GW (G0W0 from r2SCAN) predicts that BaCN2 (R-3m) has a calculated band gap Eg of 4.67 eV.
r2SCAN predicts that tetragonal BaTiRuAs₂ (I-4m2) has a calculated band gap Eg of 0.00 eV.
r2SCAN gives tetragonal Cu₃AsTe₄ (I-42m) ([100] axis strained uniaxially by -1%) a calculated band gap Eg of 0.00 eV.
r2SCAN+SOC gives cubic MgTiCuPt (F-43m) a calculated band gap Eg of 0.00 eV.
HSE06 gives Mg2Cd3Te5 (R3m) (-3% biaxial strain in the (10-10) plane) a calculated band gap Eg of 1.94 eV. As measured, Cd0.6Mg0.4Te (alloy, F-43m) has a band gap of 2.35 eV (film, 5 K).
HISS predicts that trigonal Sn₂PtTe₆ (P-3m1) has a calculated band gap Eg of 0.00 eV.
HSE06 gives monoclinic In₂SiGeO₇ (P2₁) a calculated band gap Eg of 4.19 eV.
PBEsol gives trigonal AgCuF₆ (P312) ([11-20], [1-100] shear strain component = +1.2%) a calculated band gap Eg of 0.00 eV.
PBEsol predicts that rhombohedral BaPt₃ (R-3m) has a calculated band gap Eg of 0.00 eV.
PBEsol gives rhombohedral Hf₂W₃ (R-3m) a calculated band gap Eg of 0.00 eV.
DD-RSH-CAM+SOC gives orthorhombic ordered Cd₀.₇₅Zn₀.₂₅Te₀.₇₅S₀.₂₅ (Pmm2) (+2% strain along the [001] axis, no transverse cell relaxation) a calculated band gap Eg of 1.31 eV.
HSE06+D3 predicts that orthorhombic B₄Se₄ClF₃ (Amm2) has a calculated band gap Eg of 3.06 eV.
HSE12s predicts that Ag5Sn (R32) (+1.2% biaxial strain in the (10-10) plane) has a calculated band gap Eg of 0.00 eV.
HSE06 predicts that tetragonal Cu₄Si (I4/m) ([001] axis strained uniaxially by +0.75%) has a calculated band gap Eg of 0.00 eV.
PBEsol gives HgCd4SeTe4 (R3m) (+0.75% biaxial strain in the (0001) plane) a calculated band gap Eg of 0.00 eV.
HSE06 gives triclinic CaZn₃Bi₂N₆ (P1) a calculated band gap Eg of 0.59 eV.
RS-DDH gives monoclinic YAgPb₂S₄ (P2/m) a calculated band gap Eg of 1.65 eV.
HSE06 predicts that HfTiCN (R3m) has a calculated band gap Eg of 0.00 eV.
r2SCAN+D4 gives triclinic RbAsH (P-1) a calculated band gap Eg of 0.62 eV.
WC predicts that BaCaN4 (C2) (-2% biaxial strain in the (001) plane) has a calculated band gap Eg of 0.00 eV.
HSEsol predicts that monoclinic Hf₂ZrIr₆Pt₃ (C2/m) (ε_biax = -0.75% in the (001) plane) has a calculated band gap Eg of 0.00 eV.
vdW-DF-cx gives Hf6Ag5Au (Cmm2) a calculated band gap Eg of 0.00 eV.
HSE06 gives hexagonal AuZn₂Al₆ (P-62m) (constrained to the NiZn₂Al₆ lattice) a calculated band gap Eg of 0.00 eV.
evGW0@r2SCAN gives cubic ZrCoBi (F-43m) a calculated band gap Eg of 1.20 eV.
HSE06 predicts that SiS2 (Pnnm) has a calculated band gap Eg of 1.63 eV.
evGW0@PBEsol predicts that monoclinic C₂Cl₄S₂ (P2₁/c) (pressurized to 6 GPa) has a calculated band gap Eg of 4.67 eV.
r2SCAN predicts that tetragonal cadmium sulfide (CdS) (P4₂/mnm) ([110] axis strained uniaxially by -3.6%) has a calculated band gap Eg of 1.62 eV. Experiment gives unstrained CdS (phase not stated) a band gap of 2.42 eV (direct, bulk).
HSE06 predicts that cubic CaIn₂Se₄ (Fd-3m) has a calculated band gap Eg of 1.80 eV.
ωB97X predicts that InFeB2O6 (R-3) (remark: not the ground state) has a calculated band gap Eg of 8.52 eV.
HSE06 gives Cd2SeTe (P-4m2) a calculated band gap Eg of 1.32 eV.
PBEsol+DMFT predicts that hexagonal HfTiP (P-62m) has a calculated band gap Eg of 0.00 eV.
DD-r2SCANH gives rocksaline MgMoN₂ ([0001] axis strained uniaxially by +1%) a calculated band gap Eg of 1.35 eV.